CaSnO3 [P4/mbm, tetragonal], with the lattice vectors of CaZrO3
functional: DFT-r2SCAN
strong-absorption edge at α = 10 × 10⁴ cm⁻¹: 3.965 eV
R at 589 nm: 11.83 %
refractive index at a wavelength of 589 nm: 2.049
extinction coefficient k at 589 nm: 0.000
refractive index at a wavelength of 193 nm: 2.472
extinction coefficient k at 193 nm: 0.639

NiCo4 [I4/mmm, tetragonal]
functional: PET-OMat-S (machine-learned potential)
C44: 140.6 GPa
Voigt-Reuss-Hill Poisson ratio ν_VRH: 0.261
isotropic aggregate V_P: 5.748 km/s
polycrystalline shear wave velocity: 3.268 km/s
Debye temperature from elastic constants: 488.8 K

YCuO3 [Pm-3m, cubic], with the lattice vectors of LaCuO3
functional: PBEsol+SOC
DOS within ~0.2 eV of E_F: 0.219 states/eV per atom

Hg5ZnSe5Te [P3, trigonal], under biaxial strain of +1% in the (0001) plane
functional: DFT-PBEsol
volume: 29.0 Å³ per atom

antifluorite Li2Te [Fm-3m, cubic]
functional: optB88-vdW
Voigt-Reuss-Hill Poisson ratio ν_VRH: 0.214
isotropic aggregate V_P: 3.911 km/s
polycrystalline shear wave velocity: 2.360 km/s
Debye temperature from elastic constants: 273.0 K

CF4 [C2/c, monoclinic], 4 GPa
functional: PET-OMAD-S+D3(BJ) (machine-learned potential)
lowest zone-center optical phonon frequency (negative if imaginary): 69.82 cm-1

D019 MoCo3 [P63/mmc, hexagonal], under biaxial strain of +1% in the (0001) plane
functional: PET-OMat-S (machine-learned potential)
volume: 11.6 Å³ per atom
experiment: unstrained MoCo3 (P63/mmc): volume 11.69 Å³/atom (diffraction)

full-Heusler HfNi2Sn
functional: DFT-r2SCAN
DOS within ~0.2 eV of E_F: 0.494 states/eV per atom
mean carrier speed at the Fermi energy: 4.196 10⁵ m/s
arithmetic mean of the Voigt and Reuss shear moduli: 56.95 GPa
E_Hill: 153.6 GPa
C11: 212.5 GPa
C12: 147.7 GPa

ZrWN2 [P-6, hexagonal]
functional: TPSS
volume: 11.8 Å³ per atom

HfCr2AlC2 [P63/mmc, hexagonal]
functional: PET-OMat-S (machine-learned potential)
bulk modulus B_0: 153 GPa

YGa [Cmcm, orthorhombic]
functional: MACE-MPA-0 (machine-learned potential)
arithmetic mean of the Voigt and Reuss shear moduli: 35.78 GPa
E_Hill: 88.51 GPa
Voigt-Reuss-Hill Poisson ratio ν_VRH: 0.237
isotropic aggregate V_P: 4.357 km/s
polycrystalline shear wave velocity: 2.558 km/s
Debye temperature from elastic constants: 292.3 K

Ba2MnP2O8 [C2/m, monoclinic], under biaxial strain of +0.8% in the (001) plane
functional: DFT-r2SCAN
max. atomic spin moment m_s: 4.307 μ_B
elastic strain energy: 0.960 meV/atom
average in-plane stress (tensile positive): 1.153 GPa

CoCu [Amm2, orthorhombic]
functional: DFT-PBEsol
magnetization M: 0.78 μB per atom

PbBi2HfO6 [R3, rhombohedral]
functional: DFT (LDA)
remark: doubtful: it includes the strain energy of another functional's geometry
formation energy: -2.06 eV per atom

NiAg3 [P63/mmc, hexagonal]
functional: PBEsol+DMFT
highest long-lived on-site d-electron moment in the paramagnetic (PM) phase: 0.495 μ_B
maximum equal-time d-shell moment: 0.998 μ_B
QP mass enhancement: 2.402

AgH4WNSe4 [I-4, tetragonal], with the lattice vectors of AgH4WNS4
functional: mBJ
median of the optical transition energies: 3.882 eV